Within r2SCAN, La2ScN3 in Pmmn, no. 59 is found to have a calculated Eg^dir of 0.91 eV.
Within r²SCAN+rVV10, SnNbF6 in I4/m, no. 87 is found to have a net spin moment of 0.00 Bohr magnetons per atom.
FeCrO4 in I41md was studied in r²SCAN+U, where its largest atomic magnetic moment equals 3.63 μ_B, its μ0M equals 1.21 T, its magnitude of the spin polarisation of the Fermi-level density of states equals 100 % and its lowest energy among non-FM spin configurations, referenced to FM equals 36 meV per magnetic atom.
Within r2SCAN, Rb2CaSc2Te5 in R3m is found to have a net spin moment of 0.00 Bohr magnetons per atom.
Within r2SCAN, RbCeHgO3 in P-1, no. 2 is found to have a V/N of 19.8 A^3/atom.
LuCoC in P21/c was studied in r2SCAN, where its net spin moment equals 0.00 Bohr magnetons per atom.
Pb3S in P4/nmm, no. 129 was studied in r²SCAN+rVV10, where its crystallographic density Dx equals 9.53 g/cc, its decomposition energy (negative if stable) equals 19 meV atom⁻¹, its cohesive energy equals 3.41 eV per atom and its density of states at the Fermi level equals 0.28 per eV per atom.
Within r²SCAN+rVV10, Ca38Mn7Bi15N15 in P4/mmm is found to have a calculated Eg^dir of 0.63 eV.
Mg5CrAs4 in P-3m1, no. 164 was studied in r²SCAN+rVV10 (remark: the magnetic order is undecided), where its largest atomic magnetic moment equals 3.54 μ_B, its μ0M equals 0.23 T, its magnitude of the spin polarisation of the Fermi-level density of states equals 100 % and its lowest energy among non-FM spin configurations, referenced to FM equals 0.0 meV per magnetic atom.
Within a learned potential, on a structure that the potential relaxed and DFT didn't, CoS2 in P-3m1, no. 164 is found to have a volume of the MLFF-optimized structure without DFT optimization of 14.78 A^3/atom, a ΔEf with both energy and relaxation from an ML potential instead of DFT of -0.351 eV per atom and a MLIP energy above competing phases (MLIP-relaxed structure, no DFT relaxation) of 161 meV atom⁻¹. As measured, CoS2 (Pa-3) has a volume of 14.16 Å³/atom (295 K, diffraction) and a formation enthalpy of -153 kJ/mol.
CrSeS in C2/m, no. 12 was studied in r²SCAN+rVV10, where its V/N equals 19.4 A^3/atom.
Within GW (G0W0 from r²SCAN), Tm2S3 in P-62m, no. 189 (remark: 4f levels left out) is found to have a calculated band-gap energy of 2.27 eV. Experiment gives Tm2S3 (cubic) a band gap of 2.43 eV.
Cu3FeRh4O9 in C2/m, no. 12 was studied in r²SCAN+U, where its crystallographic density Dx equals 6.82 g/cc and its decomposition energy (negative if stable) equals 51 meV atom⁻¹.
Hf3Mn2GaN in Fd-3m, no. 227 was studied in r2SCAN, where its bulk modulus B equals 139 GPa.
Within r²SCAN+U, Fe3O2F5 in P21/c, no. 14 is found to have a bulk modulus B of 98 GPa.
Nb2VO5 in P-1 was studied in r²SCAN+U, where its formation energy per atom equals -2.65 eV per atom.